HSE06+D3 predicts that WBSe₂S in P3m1 has a calculated band gap of 1.1 eV.
OFR2 predicts that Heusler Co₂FeSn has a calculated band gap of 0.0 eV.
DFT-HSE06 gives ordered Sr₀.₅Ca₀.₅S in R3̄m a calculated band gap of 3.4 eV.
DFT-HSE06 gives WAl₂C₂ in P6₃/mmc (no spin) a calculated band gap of 0.0 eV.
r²SCAN+rVV10 gives aluminum antimonide in P4₂/mnm a calculated band gap of 1.1 eV. Experiment gives AlSb (F-43m) a band gap of 1.6 eV.
r²SCAN+rVV10 gives RbK₂Na₆Bi₃ in P3̄m1 (remark: without spin-orbit coupling) a calculated band gap of 0.6 eV.
DD-r²SCANH with spin-orbit coupling gives In4Se3S in P63mc a calculated band gap of 1.6 eV.
DFT-r2SCAN gives platinum(II) sulfide in P6₂22 a calculated band gap of 0.0 eV. When PtS (P42/mmc) is measured, the band gap is 0.64 eV (thermal gap).
DFT-HSE06 gives Dy₆CdTiO₁₂ in Cm (remark: 4f levels left out) a calculated band gap of 4.8 eV.
DFT-HSE06 gives Be₃SiAs₂Te₂ in P4̄m2 a calculated band gap of 1.4 eV.
DFT-HSE06 gives Cu₂HgGeSeS₃ in Cm a calculated band gap of 0.9 eV.
r²SCAN+U predicts that Cs2NiGaO4 in I-4 has a calculated band gap of 1.9 eV.
DFT-PBEsol gives YB₂C₂ in Pbam a calculated band gap of 0.0 eV. Experimentally, YB2C2 (P4/mbm) has a band gap of 0 eV (a metal, no gap).
DFT-HSE06 predicts that PbSn₂GeTe₄ in Pm has a calculated band gap of 0.5 eV.
evGW0 gives CaMg2N2 in P-3m1 a calculated band gap of 3.9 eV. When it is measured, the band gap is 3.2 eV (trigonal P-3m1, powder, 300 K, diffuse reflectance).
DFT-HSE06 predicts that MoCrP₄ in Cm has a calculated band gap of 0.0 eV.
DD-r²SCANH with spin-orbit coupling gives YAuO2 in R-3m a calculated band gap of 3.9 eV.
r²SCAN+rVV10 gives HfTaTe in P4/nmm a calculated band gap of 0.0 eV.
DFT-HSE06 predicts that NbSe₂I₂ in C2/m has a calculated band gap of 1.8 eV.
DFT-HSE06 gives GdAlWO₆ in Pna2₁ a calculated band gap of 4.8 eV.
DFT-HSE06 gives ordered Cd₀.₅Zn₀.₅AsP in C222₁ a calculated band gap of 1.4 eV.
DD-r²SCANH with spin-orbit coupling gives copper(I) dicyanamide in Cmcm a calculated band gap of 4.1 eV.
G0W0 with spin-orbit coupling gives ordered CaIn₂As₁.₅P₀.₅ in P3m1 a calculated band gap of 0.9 eV.
r²SCANh gives AuScS2 in Pnma a calculated band gap of 2.3 eV.
DD-r²SCANH predicts that magnesium nitride in Pbcn has a calculated band gap of 3.2 eV. In experiments on Mg3N2 (Ia-3), the band gap is 2.8 eV.
DFT-HSE06 gives Ca2OBr2 in Pnma a calculated band gap of 5.3 eV.
r²SCAN+rVV10 predicts that Hg₃As₄O₈ in P2₁/c has a calculated band gap of 2.7 eV.
DFT-HSE06 predicts that calcium peroxide in C2/c has a calculated band gap of 5.3 eV.
DFT-HSE06 gives Mg₅OS₄ in P3m1 a calculated band gap of 2.8 eV.
DFT-r2SCAN predicts that Na3Cu9Hf4Ti2O18 in C2 has a calculated band gap of 1.6 eV.
DFT-HSE06 predicts that ordered Cs₀.₅Li₀.₅GaSeCl₂ in P1 has a calculated band gap of 4.2 eV.
DFT-HSE06 gives CaCuZnTa₂N₅ in Cc a calculated band gap of 2.8 eV.